Simulation summary

Crystal	Symmetry	System	measured	Method	Remark	Result
LaBiGa2O6	R3	-	-	SevenNet-0+D3(BJ) (machine-learned potential)	-	lowest q = 0 optical phonon frequency ν_opt (minus sign if imaginary) 102.7 cm-1
platinum(IV) sulfide	P3̄m1, trigonal	-	volume 18.26 Å³/atom (diffraction)	PBE+D3(BJ)	-	volume 17.2 Å³/atom
CdMnTe₂	Cm, monoclinic	+2.25% shear, axes [100] and [010]	-	PBEsol	doubtful: the k-points may have missed a band edge, or a crossing of bands	directional harmonic mean hole mass ⟨1/m_h*⟩⁻¹ 0.499 m0
Y₃Co₆Al₂	Im3̄m, cubic	-	-	PBE	-	volume 16.0 Å³/atom
Si₃C	P2₁/m, monoclinic	-	-	r²SCAN	-	E_f 0.66 eV atom⁻¹
LaSc₂BiO₆	R3, rhombohedral	-	-	MACE-MPA-0+D3(BJ) (machine-learned potential)	-	lowest q = 0 optical phonon frequency ν_opt (minus sign if imaginary) 93.28 cm-1
SiGeO4	P21/c	+2.25% biaxial strain in the (001) plane, other dimensions held	-	PET-OMat-S (machine-learned potential)	-	strain energy per atom 13.30 meV per atom; average of the two in-plane principal stresses (tension taken as positive) 10.00 GPa
MgZnSiGeO6	R3	+3% biaxial strain in the (0001) plane	-	HSE06	-	calculated band gap 4.64 eV